Simulation summary

[GW (G0W0 from r2SCAN)] SbSiTe3 (R-3, no. 148): theoretical bandgap energy = 1.0 eV [measured: band gap 0.6 eV (powder, optical absorption edge)]